First-principles data

InAlSb<sub>2</sub> [P3m1] by PBEsol+D3(BJ) -> calculated lowest direct bandgap 0.292 eV
NaFeO3 [R-3c] by DFT-HSE06 (remark: not the ground state) -> ΔH<sub>f</sub> -0.97 eV per atom
Na<sub>4</sub>H<sub>2</sub>O<sub>2</sub>BrCl [Pm] by SevenNet-0 (machine-learned potential) -> volume per atom 16.7 Å3/atom
Hg<sub>4</sub>SeSPo<sub>2</sub> [I-4] by DFT-r2SCAN -> ΔH<sub>f</sub> -0.14 eV per atom
Si<sub>2</sub>Se<sub>3</sub>O [C2] by DFT-PBEsol -> transverse acoustic velocity v<sub>T</sub> in polycrystalline form 2.322 km/s, Debye temperature Θ<sub>D</sub> from the average sound velocity 267.4 K
CdAl2O4 [P-42m] by DFT-r2SCAN -> calculated energy gap 2.99 eV
TiWCrC<sub>3</sub> [P3m1], lattice parameters set to TiWTaC<sub>3</sub> values by DFT-r2SCAN -> net magnetization 0.39 μ_B/atom
Nb2WAl [Fm-3m] by DFT-PBEsol (remark: without LO-TO splitting) -> top zone-centre optical mode 315 cm-1
ZnTlAs<sub>3</sub>O<sub>6</sub> [R3] by DFT-r2SCAN (remark: without LO-TO splitting) -> top zone-centre optical mode 809 cm-1
pyrite-type SnO2 [Pa-3] by SCAN -> volume per atom 11.1 Å3/atom [lab value: SnO2 (P42/mnm): volume 11.91 Å³/atom (diffraction)]
CsK<sub>2</sub>BiF<sub>6</sub> [R3], lattice parameters set to CsRb<sub>2</sub>BiF<sub>6</sub> values by DFT-HSE06 (remark: without LO-TO splitting) -> top zone-centre optical mode 412 cm-1
Mg<sub>2</sub>SnGeO<sub>6</sub> [R3] by DFT-HSE06 -> ΔH<sub>f</sub> -2.15 eV per atom
Ga<sub>7</sub>P<sub>2</sub>Bi<sub>3</sub>Sb<sub>2</sub> [R3m] by DFT-PBEsol -> volume per atom 27.3 Å3/atom
ZrNiCuAl [P6<sub>3</sub>mc] by PET-OMat-S (machine-learned potential) -> volume per atom 15.1 Å3/atom
Bi<sub>2</sub>ScAlO<sub>6</sub> [R3] by N12-SX -> calculated energy gap 4.34 eV
TeCl3 [Cm], at 2 GPa by r²SCAN+D3(BJ) -> volume per atom 26.5 Å3/atom
NbMo<sub>2</sub>Al<sub>9</sub> [Fmmm] by HISS -> volume per atom 15.0 Å3/atom
AgAl<sub>3</sub>As<sub>2</sub>Te<sub>2</sub> [P-4m2], biaxial ε<sub>∥</sub> = -1.6%, (100) plane by DFT-r2SCAN (remark: without LO-TO splitting) -> top zone-centre optical mode 382 cm-1
Mn<sub>3</sub>W<sub>3</sub>Si<sub>2</sub> [R32] by DFT-PBEsol -> ΔH<sub>f</sub> -0.22 eV per atom
CsCl-type IrAl, uniaxial [001] strain of -2.25% by r²SCAN-L -> electronic density of states near the Fermi level (within about 0.2 eV) 0.380 states/eV per atom, mean Fermi speed 3.139 10⁵ m/s, strain-induced change in total energy 6.575 meV/atom, stress along the uniaxial loading direction (positive for tension) -6.832 GPa
MgTiN<sub>2</sub> [R-3m], under 1.5 GPa by revTPSS -> volume per atom 9.8 Å3/atom
TlRbHgTe [F-43m] by WC -> electron effective mass 0.42 m_0
HgMg<sub>3</sub>TeSe<sub>3</sub> [Amm2] by DFT-r2SCAN (remark: doubtful) -> orientationally averaged electronic relative permittivity ε<sub>r</sub>,∞ 5.741, n<sub>∞</sub> (orientational average) 2.396
L12 Fe3Ga [Pm-3m], +1% biaxial strain in the (001) plane by DFT-HSE06 -> lowest optical-branch frequency at the BZ center (negative for an imaginary mode) 191.7 cm-1
La4Al3GaO12 [P-1] by SevenNet-0 (machine-learned potential) -> volume per atom 11.4 Å3/atom
CsRb<sub>3</sub>Ni<sub>2</sub>O<sub>4</sub> [Amm2] by Hartree-Fock -> net magnetization 0.40 μ_B/atom
hexagonal diamond silicon [P6<sub>3</sub>/mmc] by PET-MAD-S 1.6 (machine-learned potential) (remark: without LO-TO splitting) -> top zone-centre optical mode 509 cm-1 [lab value: highest zone-centre phonon 516 cm⁻¹ (4-layer polytype, powder, Raman at room temperature)]
Li<sub>2</sub>PtS<sub>2</sub> [Cmc2<sub>1</sub>] by DFT-HSE06 -> calculated lowest direct bandgap 2.699 eV
MgIn2SnN4 [I-42m] by DFT-HSE06 (remark: without LO-TO splitting) -> top zone-centre optical mode 648 cm-1
AgPbSeI [R3m] by DFT-r2SCAN -> lowest optical-branch frequency at the BZ center (negative for an imaginary mode) 46.02 cm-1
Li<sub>2</sub>SrSe<sub>2</sub> [P-3m1] by DFT-r2SCAN -> hole conductivity effective mass (directional harmonic mean) 0.562 m_0
SrPbSe<sub>2</sub> [R-3m] by DFT-PBEsol -> lowest optical-branch frequency at the BZ center (negative for an imaginary mode) 56.58 cm-1, isotropic average of the lattice thermal conductivity tensor at 300 K 1.862 W/m-K, phonon thermal conductivity perpendicular to the c-axis at 300 K 1.847 W/m-K, κ<sub>ph</sub> ∥ c at 300 K 1.892 W/m-K, average lattice thermal conductivity of the isotopically pure crystal at 300 K 1.873 W/m-K